Calculated properties

Formula; Space group; Case; Functional; Remark; Result; measured
MoCu6Al intermetallic; P4/mmm; on the lattice of MoNi6Al; rev-vdW-DF2; -; calculated Eg 0.00 eV; -
Ga4PAs2Sb; R3m; -; PBEsol; without LO-TO splitting; highest Γ-point phonon frequency 352 1/cm; -
BaBiO2Br; I4mm; -; HSE06; -; calculated Eg 2.86 eV; -
YLuF2Cl4; C2; -; r2SCAN; -; ε(0) 10.5; -
rutile-type magnesium dihydride; -; at 1.5 GPa; LDA; -; V/N 9.4 Å³/atom; MgH2 (P42/mnm) at ambient pressure: volume 10.27 Å³/atom (diffraction)
Sc2TeSe3; P1; -1.5% biaxial strain in the (010) plane; r2SCAN; without LO-TO splitting; highest Γ-point phonon frequency 287 1/cm; -
GaPOSe3; P1; -; MACE-MPA-0 (machine-learned potential); -; "G_VRH 12.71 GPa; E_VRH 32.04 GPa; highest phonon frequency at q = 0 for the cell used in the calculation 894.0 1/cm; Poisson's ratio (Hill) 0.260; longitudinal sound speed in the polycrystalline material 3.186 km/s; isotropic aggregate VS 1.814 km/s"; -
Ni5Pb intermetallic; Cmmm; on the lattice of Ni5Ge; r2SCAN; -; density of states N(E) averaged over approximately EF ± 0.2 eV 1.198 states/eV per atom; -
potassium silver zirconium selenide (KAg3ZrSe4); P-43m; +1.6% uniaxial strain along [110]; LAK; -; calculated Eg (direct) 2.242 eV; -
gadolinium disilicate; C2/m; +1.5% biaxial strain in the (100) plane, other dimensions held; rigid-ion Morse (force field); -; lowest optical phonon frequency at Γ (imaginary shown as negative) 90.32 1/cm; -
MgPtCuGa intermetallic; F-43m; -; r2SCAN; -; "mass density 10.12 g/cc; average nearest-neighbor distance ⟨dNN⟩ 2.659 Å; a-axis length 6.141 Å; average of the 8 shortest interatomic distances from the Ga site 2.659 Å"; -
NbW3; Immm; at 2 GPa; HSE06; -; calculated Eg 0.00 eV; -
In3Al2PSb4; R3m; +3% biaxial strain in the (0001) plane; PBE0; -; calculated Eg 0.65 eV; -
chalcopyrite CuBSe2; -; +3% uniaxial strain along [110]; r2SCAN; -; average transverse strain -0.795 %; -
Ti4RuPd; P4/mmm; -3% biaxial strain in the (001) plane; MS-PBEl; -; V/N 15.3 Å³/atom; -
yttrium scandium indium nitride (Y2ScInN4); Pmmm; -; PBEsol; -; "isotropic aggregate VS 4.387 km/s; Debye temperature (elastic) 612.3 K"; -